tetragonal CuZrSi2 [P4/nmm, #129], compare: mixture
functional: RPBE
DFT-RPBE band gap energy E_g: 0.00 eV

orthorhombic PtNbGe [Pnma, #62], compare: elements
functional: RPBE
DFT-RPBE band gap energy E_g: 0.00 eV
experiment: band gap = 0 eV (metallic, no gap)

orthorhombic iron borate [Pnma, #62], compare: structure
functional: RPBE
DFT-RPBE band gap energy E_g: 0.86 eV

CrO2F2 [Fdd2], compare: mixture
functional: RPBE
DFT-RPBE band gap energy E_g: 2.77 eV